r2SCAN run on Mg₃Nb₆O₁₁ (P-3m1) finished: rigidity modulus = 95.1 GPa, Young's modulus = 246 GPa
band alignment (HSE06, as a correction to r²SCAN+rVV10) run on Mg₄CdTe₅ (P2₁), (001) slab, against: water (remark: about 0.4 eV less on a face of like energy) finished: height of the HSE06 conduction band edge above the water reduction level at pH 7 = 0.81 eV, lower of the HER and OER driving forces at pH 7 for the most stable facet (HSE06) = 0.81 eV
r2SCAN run on RaHf₈C₂N₈ (Pm), non-spin-polarized finished: volume per atom = 14.0 Å³/atom
r2SCAN run on Ta₃Cd₂C₂ (R-3m) finished: net magnetic moment μ = 0.00 μB/atom
r2SCAN run on Co12Zn4N3 (Im-3m) finished: maximum magnetic moment on an individual atom = 1.54 μ_B, magnetization = 0.87 T, absolute DOS spin polarization at EF = 32 %, ferromagnetic stabilization energy relative to the lowest competing magnetic order = 44 meV per magnetic atom
r2SCAN run on YSc₂Si₂ (I4/mmm) (remark: the magnetic order is undecided) finished: maximum magnetic moment on an individual atom = 0.06 μ_B, magnetization = 0.02 T, absolute DOS spin polarization at EF = 21 %, ferromagnetic stabilization energy relative to the lowest competing magnetic order = 1 meV per magnetic atom
DD-r²SCANH with spin-orbit coupling run on Y₂Zn₄ThO₄S₅ (P-4m2) finished: theoretical energy gap = 4.08 eV
HSE06 run on BaMn₂P₂ (I4/mmm) finished: theoretical minimum vertical gap between the valence and conduction bands = 1.23 eV
r²SCAN+rVV10 run on GeNb3S6 (P63/mcm) finished: volume per atom = 19.5 Å³/atom; vs experiment: volume 19.47 Å³/atom (diffraction)
r²SCAN+D3 run on Ag₃F (P6₃/mcm) finished: volume per atom = 15.4 Å³/atom
LDA run on NbZnAl2 (P4/mmm), compare: mixture finished: LDA equilibrium volume = 14.74 Å³/atom, E_form calculated within the LDA = -0.308 eV atom⁻¹
HSE06+D3 run on YAlTe3 (Cmc21), neutral Te vacancy, Te-rich finished: ΔEf = 3.17 eV
r2SCAN run on La₉B₃C₆I₅ (Pmmn), (001) slab (remark: on (001), next to La) finished: dissociation barrier of adsorbed CH₄ (r2SCAN) = 1.03 eV, r2SCAN activation energy for CH₄ dissociation from the gas phase = 0.85 eV, r²SCAN co-adsorption energy of adjacent CH₄ fragments = -0.57 eV, transition-state energy ETS for dissociative adsorption of CH₄ (r²SCAN) = 0.85 eV
r²SCAN, with a whole hole run on Sr₆Mn₂Fe₂O₁₃ (P4/mmm), element: O, hole: whole finished: first inflection point of the O K-edge with a full core hole = 529.0 eV, photon energy of the first O K-edge NEXAFS peak (FCH) = 529.6 eV, σ_abs at the first O K-edge XAS peak (FCH) = 0.528 Mb, O K-edge XAS energy at maximum intensity, E_max (FCH) = 535.9 eV
r2SCAN run on Ti5Al7 (C2/m) finished: volume per atom = 15.9 Å³/atom
r²SCAN+rVV10 run on MgHg3Se4 (P-43m) finished: volume per atom = 28.2 Å³/atom
r2SCAN run on Co₂Ni (Immm), (010) slab finished: WF = 4.64 eV
r2SCAN run on Au4Ti11N8 (R-3m) finished: theoretical energy gap = 0.00 eV
r²SCAN+rVV10 run on LiSi₄Te (P-3m1) finished: density = 3.18 g/cm^3, decomposition energy (negative if stable) = 162 meV/atom, cohesion energy = 4.05 eV atom⁻¹
HSE06 run on Cu₂Ga₂W₃MoO₁₆ (Pc) finished: theoretical energy gap including spin-orbit interaction = 1.50 eV, density = 7.36 g/cm^3, decomposition energy (negative if stable) = 56 meV/atom
r2SCAN run on Zr₆Pd₁₆Si₇ (Fm-3m), (210) slab finished: surface energy γ = 1.91 J m-2
PBEsol run on Mg5Si3 (P63/m) finished: net magnetic moment μ = 0.00 μB/atom
r²SCAN+rVV10, against HSE06's band edges run on GeS₂ (Ibam), P-on-S substitution (remark: relaxed again to an a axis 7% shorter than its try's) finished: donor level below the CBM = 1.84 eV, acceptor energy level EA measured from the top of the valence band = 2.06 eV, depth ΔE of the deepest defect level from the closer of Ec and Ev = 1.18 eV, defect-related photoluminescence (PL) peak energy = 1.73 eV, classical carrier capture barrier ΔEb = 2.27 eV
r²SCAN+U+rVV10 run on Mn₂FeNbO₆ (R3) finished: bulk modulus B = 175 GPa